First-principles data

Q: What does SevenNet-0 (machine-learned potential) give for HfNbN<sub>2</sub> (space group #187) (remark: without LO-TO splitting)?
A: The top zone-centre optical mode is 619 cm^-1.

Task: estimate the GGA-PBE result for hexagonal magnesium diboride (remark: doubtful; without LO-TO splitting).
Answer: top zone-centre optical mode 688 cm^-1

Task: estimate the GGA-PBEsol result for InGaN<sub>2</sub> (space group #156) (remark: without LO-TO splitting).
Answer: top zone-centre optical mode 646 cm^-1

Q: What does GGA-PBEsol give for HfGeN<sub>2</sub> (space group #187) (remark: without LO-TO splitting)?
A: The top zone-centre optical mode is 575 cm^-1.

Q: What does GGA-PBEsol give for GaBAs2 (space group R3m) (remark: without LO-TO splitting)?
A: The top zone-centre optical mode is 640 cm^-1.

Q: What does MACE-MPA-0 (machine-learned potential) give for TaRhCo<sub>2</sub> (space group #123) (remark: without LO-TO splitting)?
A: The top zone-centre optical mode is 231 cm^-1.

Q: What does GGA-PBEsol give for RuIr (space group #164) (remark: without LO-TO splitting)?
A: The top zone-centre optical mode is 269 cm^-1.

Experimentally, ZnS (F-43m) has a highest zone-centre phonon of 278 cm⁻¹ (at 16 K, by Raman scattering).
Q: What does AM05 give for wurtzite zinc sulphide (remark: without LO-TO splitting)?
A: The top zone-centre optical mode is 335 cm^-1.

Q: What does GGA-PBEsol give for TiCoAg2 (space group P4mm) (remark: without LO-TO splitting)?
A: The top zone-centre optical mode is 277 cm^-1.

Q: What does PET-OMat-S (machine-learned potential) give for YAg<sub>2</sub>B<sub>2</sub>C (space group #139) (remark: without LO-TO splitting)?
A: The top zone-centre optical mode is 1455 cm^-1.

Q: What does EAM (force field) give for TiPt<sub>2</sub> (space group #65) (remark: without LO-TO splitting)?
A: The top zone-centre optical mode is 260 cm^-1.

Task: estimate the GGA-PBEsol result for TiNb<sub>2</sub>CN<sub>2</sub> (space group #139) (remark: without LO-TO splitting).
Answer: top zone-centre optical mode 726 cm^-1

When unstrained CdF2 (Fm-3m) is measured, the highest zone-centre phonon is 315 cm⁻¹ (300 K, Raman scattering).
Q: What does GGA-PBEsol give for fluorite CdF2 (space group Fm-3m) (-2% uniaxial strain along [001]) (remark: without LO-TO splitting)?
A: The top zone-centre optical mode is 327 cm^-1.

Task: estimate the GGA-PBEsol result for MoAg<sub>2</sub> (space group #71) (remark: without LO-TO splitting).
Answer: top zone-centre optical mode 181 cm^-1

Experimentally, LiF (Fm-3m) has a highest zone-centre phonon of 305.2 cm⁻¹.
Task: estimate the LDA result for lithium fluoride (LiF) (space group #225) (remark: without LO-TO splitting).
Answer: top zone-centre optical mode 344 cm^-1

Task: estimate the GGA-PBEsol result for antifluorite Rb2O (space group Fm-3m) (remark: without LO-TO splitting).
Answer: top zone-centre optical mode 174 cm^-1

Q: What does GGA-PBE give for nickel monoaluminide (NiAl) (space group #187) (remark: without LO-TO splitting)?
A: The top zone-centre optical mode is 358 cm^-1.

Q: What does GGA-PBEsol give for SrSb (space group #189) (remark: without LO-TO splitting)?
A: The top zone-centre optical mode is 139 cm^-1.

Q: What does PET-OMAD-S (machine-learned potential) give for cubic YSn<sub>3</sub> (remark: without LO-TO splitting)?
A: The top zone-centre optical mode is 151 cm^-1.

Q: What does LDA give for CdBeSSe (space group P3m1) (remark: without LO-TO splitting)?
A: The top zone-centre optical mode is 582 cm^-1.

Experiment gives unstrained AlAs (zinc blende, F-43m) a highest zone-centre phonon of 363 cm⁻¹ (Raman).
Q: What does GGA-PBE give for zincblende aluminum arsenide (-0.75% (110) biaxial strain) (remark: without LO-TO splitting)?
A: The top zone-centre optical mode is 352 cm^-1.

As measured, Cs2PtC2 (P-3m1) has a highest zone-centre phonon of 1835 cm⁻¹ (powder, Raman).
Task: estimate the WC result for Cs<sub>2</sub>PtC<sub>2</sub> (space group #164) (remark: without LO-TO splitting).
Answer: top zone-centre optical mode 1805 cm^-1

Q: What does GGA-PBEsol give for HfMoCN (space group #156) (remark: without LO-TO splitting)?
A: The top zone-centre optical mode is 717 cm^-1.

Task: estimate the PET-OMAD-S (machine-learned potential) result for MgCdSe2 (space group P3m1) (remark: without LO-TO splitting).
Answer: top zone-centre optical mode 267 cm^-1

Q: What does r²SCAN give for WMoC (space group #119) (remark: without LO-TO splitting)?
A: The top zone-centre optical mode is 749 cm^-1.

Task: estimate the GGA-PBEsol result for WMoIrAg (space group #25) (remark: without LO-TO splitting).
Answer: top zone-centre optical mode 239 cm^-1

Q: What does GGA-PBEsol give for B1 hafnium monocarbide (remark: without LO-TO splitting)?
A: The top zone-centre optical mode is 450 cm^-1.

Task: estimate the PET-OMAD-S (machine-learned potential) result for B1 lanthanum monoselenide (remark: without LO-TO splitting).
Answer: top zone-centre optical mode 161 cm^-1

Experimentally, BaS (Fm-3m) has a highest zone-centre phonon of 150 cm⁻¹ (infrared reflection TO mode).
Q: What does GGA-PBEsol give for rocksalt barium sulphide (space group #225) (remark: without LO-TO splitting)?
A: The top zone-centre optical mode is 145 cm^-1.

Task: estimate the GGA-PBEsol result for NaMgAs (space group P4/nmm) (remark: without LO-TO splitting).
Answer: top zone-centre optical mode 309 cm^-1

Task: estimate the GGA-PBEsol result for B1 hafnium mononitride (remark: without LO-TO splitting).
Answer: top zone-centre optical mode 504 cm^-1

Q: What does PET-MAD-S 1.6 (machine-learned potential) give for TaNbGe2 (space group P-6m2) (remark: without LO-TO splitting)?
A: The top zone-centre optical mode is 321 cm^-1.